Simulation summary

Formula	Space group	Case	Theory	Remark	Result	lab value
NiCo3Fe4	Cmmm, orthorhombic	-	MACE-MPA-0 (machine-learned potential)	-	energy of formation -0.02 eV/atom	-
Cd4SbB3O10	Cm, monoclinic	biaxially strained by -3% in the (010) plane	DFT-LDA	-	mean electron mass 0.95 m_e	-
ScLa3	Imm2, orthorhombic	ε_[010] = +1.2%, uniaxial	r²SCAN	-	volume 34.6 Å³/atom	-
Pb2CGe	R3m, rhombohedral	-	GGA-PBE	-	density of states at the Fermi level 0.273 states/eV per atom; mean Fermi velocity 7.600 10⁵ m/s	-
SnHfS4	Cm, monoclinic	-	r²SCAN	-	mean distance from the S site to its first shell of neighbours 2.575 Å	-
2H-silicon carbide	-	+1.5% (0001) biaxial strain, out-of-plane dimension fixed	GW (G0W0 from PBE)	-	calculated smallest direct gap 4.758 eV	unstrained SiC (3C, F-43m): smallest direct gap 6.0 eV (298 K)
w-aluminum nitride	-	shear strain of +2.4% between the [0001] and [1-100] directions	GW (G0W0 from LDA)	-	calculated smallest direct gap 5.663 eV	unstrained AlN (wurtzite, P63mc): band gap 6.2 eV (300 K, direct)
InYN2	P4/mmm, tetragonal	-	r²SCAN	-	density of states at the Fermi level 0.004 states/eV per atom	-
ReMo3Te8	Pmm2, orthorhombic	-	rVV10	-	density of states within about 0.4 eV of the Fermi level 0.258 states/eV per atom	-
Al2NP	R3m, rhombohedral	ε_[1-100] = +0.8%, uniaxial	BLYP	-	volume 16.2 Å³/atom	-
ordered PbSe0.5Te0.5	Cm, monoclinic	-	PET-OMat-S (machine-learned potential)	-	energy of formation -0.48 eV/atom	-
ordered Mg0.5Zn0.5O	R3m, rhombohedral	biaxially strained by -1.6% in the (0001) plane	GGA-PBEsol	-	strain normal to the (0001) plane 1.210 %	-
CaCu5-type lanthanum pentanickel	-	-	GGA-PBEsol	-	volume 13.7 Å³/atom	volume 14.46 Å³/atom (diffraction)
Co4RuSi10	C2/m, monoclinic	-	WC	-	volume 13.0 Å³/atom	-
CoMnB2	Pmn21, orthorhombic	-	GGA-PBEsol	-	net moment 0.48 μB/atom	Co0.5Mn0.5B (alloy, Pnma): saturation moment per atom 0.4245 μB (VSM)
BiTiBaKO6	F-43m, cubic	external pressure of 12 GPa	GGA-PBE	doubtful	hole mass (harmonic mean over directions) 1.219 m_e	-